First-principles data

r2SCAN+rVV10 predicts that Y3O4Cl (space group R-3m) has a crystallographic density Dx of 4.91 g/cc and a cohesion energy of 6.95 eV atom⁻¹.

HSE06+D3 predicts that RaCdSiTe4 (space group I222) has a V/N of 35 Å³ per atom.

r2SCAN+rVV10 gives Fr2NbOF5 (space group I4mm) a magnetic moment per atom of 0.0 μB per atom.

HSE06 gives SrZrSe2S (space group Pnma) a calculated VBM–CBM gap of 1.1 eV.

PBE predicts that CsScBr4 (space group I4_1/a) has a magnetic moment per atom of 0.0 μB per atom.

r2SCAN predicts that Lu2(CN2)3 (space group R32) has a magnetic moment per atom of 0.0 μB per atom.

r2SCAN gives HfTaTc2 (space group Fm-3m) a modulus of elasticity in shear of 103 GPa and a tensile modulus of 269 GPa.

r2SCAN+rVV10 predicts that Na2LiAlF6 (space group P21/c) has a V/N of 10 Å³ per atom. When it is measured, the volume is 10.63 Å³/atom (293 K, diffraction).